Calculated properties

tetragonal GaZnCd₄ (#123) by rev-vdW-DF2 -> volume 20.6 Å³/atom
hexagonal CuLaAs (#187) by SevenNet-0 (machine-learned potential) -> volume 21.8 Å³/atom
monoclinic copper scandium oxide (CuScO₂) (#12) by LDA -> volume 12.1 Å³/atom [expt.: CuScO2 (P63/mmc): volume 12.74 Å³/atom (290 K, diffraction)]
orthorhombic magnesium indate (MgIn₂O₄) (#63) by PBEsol -> volume 11.7 Å³/atom